Calculated properties

At the r²SCAN level, LuFe2Si2 in No. 139 shows a mean interband ε2 from 800 to 2500 nm of 28. At the r²SCAN+rVV10 level, CeIClF in No. 160 shows a sizes of spin moments (with spin-orbit coupling, Ce) of 0.95 μB. At the r²SCAN level, Ba3Zn2 in No. 123 shows a mean Bader basin volume (Ba) of 40.5 Å³ and a mean Bader basin volume (Zn) of 38.9 Å³. At the r²SCAN+U level, TlPu2F8 in No. 12 shows an electrons per atom (filled shells, Pu 5f) of 4.8, a band centre from the Fermi level (filled shells, Pu 5f) of -2.26 eV, an electrons per atom (filled shells, F 2p) of 5.5 and a band centre from the Fermi level (filled shells, F 2p) of -5.21 eV. At the r²SCAN+rVV10 level, Cs2FeTe2 in No. 72 shows a nearest neighbours (Fe–Te) of 2.67 Å and a nearest neighbours (Cs–Te) of 3.73 Å. At the r²SCAN level, Sc5Rh2Pt in No. 140 shows a permittivity at 633 nm (ε1) of -0.91 and a permittivity at 633 nm (ε2) of 19. According to r²SCAN, LaRuSn3 in No. 107 has a volume of 25 Å³/atom. As measured, LaRuSn3 (Pm-3n) has a volume of 23.34 Å³/atom (diffraction). According to r²SCAN, V2CrGa in Ama2 has an energy of formation of -0.2 eV/atom. At the r²SCAN level, TaAlB4 in Immm shows an elastic constant (C44) of 126 GPa, an elastic constant (C55) of 174 GPa and an elastic constant (C66) of 207 GPa. According to HSE, CaAg2Ge in No. 129 has a calculated band gap of 0.0 eV. According to r²SCAN, Mg3AgAu12 in No. 123 has a unscreened plasma energy of free electrons of 7.65 eV, a least unscreened plasma energy over polarisations of 7.34 eV, a plasmonic quality −ε1/ε2 at 633 nm of 2.4, a sunlight absorbed by an opaque piece of 20 %, a daylight through a 10 nm film of 47 % and a width of hyperbolic range of 0.00 eV. At the r²SCAN level, Li3PuSe3 in No. 148 shows a net moment of 0.0 μB/atom.